## Zn3Al2Se6 (space group R3)
HSE06 results
theoretical band gap E_g: 2.79 eV

## BaSn2S5 (space group Pccn)
HSE06 results
theoretical band gap E_g: 2.52 eV
experimental value: BaSn2S5 (orthorhombic): band gap = 2.35 eV (single crystal, approximate value)

## SrNi2F6 (space group P-31m)
HSE06 results
theoretical band gap E_g: 6.34 eV

## tetragonal strontium magnesium tungstate
DD-RSH-CAM with spin-orbit coupling results
theoretical band gap E_g: 5.74 eV
experimental value: optical gap = 3.6 eV (onset of absorption, approximate)

## calcium gallium sulfide (space group Cccm)
HSE06 results
theoretical band gap E_g: 3.78 eV
experimental value: CaGa2S4 (orthorhombic, Fddd): band gap = 4.2 eV

## SrY2O4 (space group Pnma)
HSE06 results
theoretical band gap E_g: 5.30 eV
experimental value: band gap = 6.1 eV (vacuum-ultraviolet reflectance)

## Ag2CdSiSe3S (space group Cm)
DD-r2SCANH with spin-orbit coupling results
theoretical band gap E_g: 1.74 eV

## zinc diarsenide (space group P21/c), start: r²SCAN
GW (G0W0@r2SCAN) results
theoretical band gap E_g: 1.04 eV
experimental value: band gap = 0.92 eV

## Y3AlO6 (space group Cmc21)
r2SCANh results
theoretical band gap E_g: 5.96 eV

## rubidium tellurite (space group C2/m)
r2SCAN results
theoretical band gap E_g: 3.96 eV

## LaGeH (space group Pnma)
HSE06 results
theoretical band gap E_g: 0.00 eV

## barium aluminum borate difluoride (space group P-62c)
r2SCAN results
theoretical band gap E_g: 7.21 eV
experimental value: optical gap = 7.52 eV (UV absorption edge)

## K2CuP (space group Cmcm)
HSE06 results
theoretical band gap E_g: 1.88 eV

## ordered ZnTe0.75S0.25 (space group Pmn21)
HSEsol results
theoretical band gap E_g: 2.30 eV

## YMgTl (space group P63/mmc)
r2SCAN results
theoretical band gap E_g: 0.00 eV

## Ba3Au2Sn3 (space group Cmcm)
r2SCAN results
theoretical band gap E_g: 0.00 eV

## KVTeO6 (space group P-31c)
r2SCAN results
theoretical band gap E_g: 1.90 eV

## Pd2Al13 (space group P-1)
r2SCAN results
theoretical band gap E_g: 0.00 eV

## GeAs2Se4 (space group R-3m)
vdW-DF-cx results
theoretical band gap E_g: 0.24 eV

## Zn2InPN4 (space group Pmn21)
r2SCAN results
theoretical band gap E_g: 1.85 eV

## dolomite-type MgSn(BO3)2
HSE06 results
theoretical band gap E_g: 5.84 eV

## Pb2CoWO6 (space group C2/m)
r2SCAN+U results
theoretical band gap E_g: 2.32 eV

## Ba2ZnSb2 (space group Ibam)
r2SCAN+rVV10 results
theoretical band gap E_g: 0.56 eV

## Hf3SnO8 (space group P2)
r2SCANh results
theoretical band gap E_g: 5.37 eV